Computed values

crystal; symmetry; case; method; remark; result; measured
YbPtGe (ytterbium platinum germanide); Pnma; (010)-oriented surface, d_slab = 4.4 Å; SCAN+rVV10; 4f levels left out; calculated bandgap 0.00 eV; bulk YbPtGe (Pnma): band gap = 0 eV (a metal, no gap)
BaPt2Sb2 (barium platinum antimonide); C2/m; -; GGA-PBEsol; -; formation enthalpy -0.82 eV/atom; -
(311) bcc chromium surface; -; d_slab = 3.8 Å; HLE17; doubtful: the run may have ended in a false, metastable or unconverged electronic or spin state; E_vac − E_F 3.88 eV; Cr (Im-3m): work function = 4.5 eV (approximate)
CuHg2GaS4 (copper mercury gallium sulfide); I-42m; -; GGA-PBEsol; -; cell volume per atom 21.6 Å³/atom; -
CaInO2Cl; C2/m; -; r²SCAN; -; "a 11.11 Å; cell length b 3.970 Å; c-axis length 8.467 Å"; -
TaNi7 intermetallic; P-6m2; neutral vacancy on the Ni sublattice (V_Ni) (site 3 of 3), supercell size: 24 atoms; GGA-PBEsol; -; electronic DOS in a window of about ±0.4 eV centered on the Fermi energy 1.394 states/eV per atom; -
Pt2AuAg3 intermetallic; P-3m1; -; r²SCAN+D3(BJ); -; electronic DOS in a window of about ±0.4 eV centered on the Fermi energy 0.341 states/eV per atom; -
Co5Ag3 intermetallic; P3m1; substitutional Zn on the Co site (Zn_Co) (site 5 of 5), 20% Zn substitution; r²SCAN; -; "a 2.694 Å; c-axis length 17.43 Å; mean dopant-site bond length (CN = 12) 2.754 Å; change in cell volume per atom 2.217 %"; -
(11-20) NaPdO6I surface; P312; d_slab = 10.3 Å; WC; doubtful: it includes the strain energy of another functional's geometry; surface energy σ 1.42 J/m^2; -
BaAl2O4; P21/m; -; HSE; -; "crystallographic density D_x 5.073 g/cm3; average nearest-neighbor distance ⟨d_NN⟩ 1.986 Å; a 5.649 Å; cell length b 3.904 Å; c-axis length 7.713 Å; lattice angle β of the conventional cell 100.7 °"; BaAl2O4 (P63): density = 3.99 g/cm³
HfSnSi2O8; Cmmm; -; HSE; -; "a 6.301 Å; cell length b 6.461 Å; c-axis length 5.871 Å"; -
(11-20) Hf2VCN2 surface; P3m1; d_slab = 9.4 Å; SG4; -; calculated bandgap 0.00 eV; -
HfTaSe (hafnium tantalum selenide); P4/nmm; freestanding sheet, N = 3 layers; HSE06+D3(BJ); -; E_vac − E_F 4.01 eV; -
PbTi2SnO6 (lead titanium tin oxide); Amm2; -; GGA-PBEsol; -; formation enthalpy -2.41 eV/atom; -
MgRuO4 (magnesium ruthenium oxide); Pnc2; neutral vacancy on the Mg sublattice (V_Mg), 24-atom supercell, referenced to the pure elements; r²SCAN+D3(BJ)-ATM; doubtful: the cell isn't fully relaxed; energy of formation 6.90 eV; -
LaYIrGa intermetallic; Amm2; (010)-oriented surface, d_slab = 8.3 Å; r²SCAN; -; calculated bandgap 0.00 eV; -
Nb15Rh intermetallic; Pm-3m; substitutional Ta on the Nb site (Ta_Nb) (site 4 of 4), 1/30 substitution; r²SCAN; -; substitutional energy -0.01 eV; -
CaCu2O3 (calcium copper oxide); Pmmn; substitutional Cl on the O site (Cl_O) (4-fold site), 1/24 substitution; HSE; doubtful: the cells may differ in a second way, such as a distortion that only some of them made, so their differences needn't come from the stated change; electronic DOS in a window of about ±0.4 eV centered on the Fermi energy 0.135 states/eV per atom; -
NiBi2F8 (nickel bismuth fluoride); -; freestanding sheet; r²SCAN+rVV10; -; VBM depth below vacuum 7.76 eV; -
HfTa2WSi2 (hafnium tantalum tungsten silicide); Fmm2; -; GGA-PBEsol; -; θ_D from elastic constants 380.7 K; -
Sc2PAs; R-3m; substitutional Se on the P site (Se_P), 1/13 substitution; r²SCAN; -; electronic DOS in a window of about ±0.4 eV centered on the Fermi energy 0.124 states/eV per atom; -
Sc3Pd2NiSn3 intermetallic; P31m; substitutional In on the Sn site (In_Sn), 1/9 substitution; GGA-PBEsol; -; electronic DOS in a window of about ±0.4 eV centered on the Fermi energy 0.378 states/eV per atom; -
Mo4As3P; Pm; neutral P vacancy, 32-atom cell; r²SCAN; -; electronic DOS in a window of about ±0.4 eV centered on the Fermi energy 0.605 states/eV per atom; -
Sr4IrRuO8 (strontium iridium ruthenium oxide); Cmmm; -; HSE; doubtful: it includes the strain energy of another functional's geometry; E_mix (ref. Sr2RuO4 and Sr2IrO4, both I4/mmm) -66.54 meV atom⁻¹; -